DFT results

r²SCAN run on Y4ScAl2 in R-3m, no. 166 finished: yttrium 4d occupation number per atom = 2.1, mean energy of the filled yttrium 4d states measured from the Fermi level = -1.28 eV, scandium 3d occupation number per atom = 1.7, mean energy of the filled scandium 3d states measured from the Fermi level = -1.02 eV, aluminum 3p occupation number per atom = 2.6, mean energy of the filled aluminum 3p states measured from the Fermi level = -1.70 eV
r²SCAN run on Y10RhAl3 in P63/mmc, no. 194 finished: mean Bader effective charge Q_B of Y = 0.98 e, mean Bader effective charge Q_B of Rh = -3.01 e, mean Bader effective charge Q_B of Al = -1.99 e
r2SCAN+U+rVV10 run on Cr3TeBr7 in P3m1 finished: energy above the convex hull = 9 meV/atom, theoretical density = 4.75 g/cc, formation enthalpy with spin-orbit coupling = -0.887 eV/atom
HSE run on Rb3TaPo3Se in R3m finished: theoretical direct band gap = 1.80 eV, theoretical E_gap with SO coupling = 1.39 eV, theoretical lowest direct bandgap including spin-orbit interaction = 1.39 eV
r2SCAN+U run on Rb4AgNp3O12 in Im-3m, no. 229 finished: ⟨V_Bader⟩(Rb) = 22.4 Å^3, ⟨V_Bader⟩(Ag) = 17.1 Å^3, ⟨V_Bader⟩(Np) = 13.9 Å^3, ⟨V_Bader⟩(O) = 14.3 Å^3
r²SCAN run on RaPm2PdO5 in P4/mbm finished: V/N = 15.1 Å³/atom
r²SCAN run on LiPaNpO6 in P-31c, 237Np Mössbauer spectrum finished: δ(Np) relative to NpAl2 = -62 mm/s
r²SCAN run on SrErCuS3 in Cmcm, no. 63 finished: V/N = 21.4 Å³/atom; vs observed: volume = 21.42 Å³/atom (298 K, diffraction)